| Formula | Symmetry | System | observed | Functional | Remark | Result |
|---|---|---|---|---|---|---|
| Pb4SnSe3Te2 | Cm | - | - | PW91 | doubtful | orientationally averaged effective hole mass (harmonic average) 0.113 m₀ |
| Ni3Co4 | I4/mmm | - | - | vdW-DF-C09 | - | computed band gap 0.00 eV |
| nickel titanium trioxide | R3c, rhombohedral | - | - | mBJ | - | computed band gap 2.85 eV |
| wurtzite beryllium monoxide | P63mc, hexagonal | +1.12% shear strain between [0001] and [11-20] | unstrained BeO (P63mc): band gap = 10.5 eV (300 K, average over anisotropy) | TPSS | - | computed E_g (direct) 7.439 eV |
| Ag2In2PF | P4mm, tetragonal | at 10 GPa | - | PET-OMAD-S (machine-learned potential) | - | average volume per atom 16.9 Å³/atom |
| Rh-Cu-Al compound RhCuAl4 | P4/mmm, tetragonal | - | - | PBE | - | length of lattice vector a 4.287 Å; unit-cell edge length c 5.488 Å; mass density 4.518 g/cm3; average nearest-neighbor distance ⟨d_NN⟩ 2.544 Å |
| 6H-carborundum | P63mc, hexagonal | - | - | PET-OMat-S+D3(BJ) (machine-learned potential) | - | ΔE relative to P3m1 -0.53 meV per atom |
| Ag2MnSiO4 | P-3m1, trigonal | +1.5% biaxial strain in the (0001) plane | - | PBE+D3(BJ) | - | length of lattice vector a 2.804 Å; unit-cell edge length c 15.40 Å; mass density 5.745 g/cm3; average nearest-neighbor distance ⟨d_NN⟩ 2.056 Å; shortest Si–X distance (X in the first shell) 1.844 Å; longest Si bond length in the first coordination shell 1.844 Å |
| CaMnC2O6 | R-3, rhombohedral | - | - | r²SCAN | - | E_f -2.12 eV/atom |
| Au-Pb compound AuPb4 | Ccce, orthorhombic | - | - | MACE-MPA-0 (machine-learned potential) | without LO-TO splitting | highest phonon wavenumber at q = 0 (without LO–TO splitting) 95 cm⁻¹ |
| zinc-blende SiGe | F-43m | - | - | PBE | - | Hill-averaged shear modulus G_H 55.12 GPa; Hill-averaged Young's modulus 132.5 GPa; ΔE relative to Pmma 11.14 meV per atom; Poisson's ratio (Hill) 0.202; Vickers hardness H_V from an empirical formula 8.322 GPa |
| K4Cd2CS2 | P4/mmm, tetragonal | - | - | revPBE | - | average volume per atom 29.7 Å³/atom |
| wurtzite cadmium(II) selenide | - | +1.6% biaxial strain in the (11-20) plane | unstrained CdSe (P63mc): volume = 28.05 Å³/atom (diffraction) | bond-order (force field) | - | average volume per atom 28.1 Å³/atom |
| 2H delafossite copper aluminum dioxide | - | +2% biaxial strain in the (0001) plane | - | HSE06 | - | computed E_g (direct) 4.018 eV |
| Ta-W-Co compound TaWCo6 | P-6m2, hexagonal | - | - | PBEsol | - | average volume per atom 11.3 Å³/atom |
| manganese nickel antimonide MnNiSb2 | P-3m1, trigonal | - | - | PBE | not the ground state | density of states within about 0.2 eV of the Fermi energy 0.726 states/eV per atom; spin polarization around the Fermi energy -35.53 %; highest spin magnetic moment among all atomic sites 2.963 μ_B |
| CdGe2I6 | P-3m1, trigonal | +2% biaxial strain in the (0001) plane | - | rev-vdW-DF2 | - | conduction-band effective mass 0.29 m₀ |
| BeGeCTe | I212121, orthorhombic | - | - | PET-MAD-S 1.6 (machine-learned potential) | - | softest optical mode frequency at q = 0 (negative if unstable) 108.2 cm⁻¹ |
| Ga6N5P | Cm, monoclinic | +1.5% uniaxial strain along [010] | - | GFN1-xTB (tight binding) | - | average volume per atom 14.7 Å³/atom |
| In2AsSb | P-4m2, tetragonal | on the lattice of In2PSb | InAs0.50Sb0.50 (alloy, zinc blende, F-43m): band gap = 0.11 eV (film, 5 K, magneto-infrared transmission) | HSE03+SOC | doubtful: the gap is so narrow that the bands may be crossed or inverted | computed E_g (direct) 0.085 eV |
| MgZn4O5 | C2/m | -1.5% biaxial strain in the (001) plane | - | PBEsol | - | softest optical mode frequency at q = 0 (negative if unstable) 126.7 cm⁻¹; average electronic part of the relative permittivity 4.861; n_avg (long-wavelength limit, mean over directions) 2.205 |
| bcc indium metal | - | - | In (I4/mmm): volume = 26.02 Å³/atom (diffraction) | PBEsol+SOC | - | average volume per atom 25.8 Å³/atom |
| WTeS | - | free-standing 2D crystal | - | PET-OMAD-S (machine-learned potential) | - | softest optical mode frequency at q = 0 (negative if unstable) 90.21 cm⁻¹ |
| titanium palladium germanide TiPdGe | P-62m, hexagonal | -1.5% biaxial strain in the (0001) plane | unstrained TiPdGe (P-62m): volume = 15.52 Å³/atom (293 K, diffraction) | SevenNet-0 (machine-learned potential) | - | average volume per atom 15.8 Å³/atom |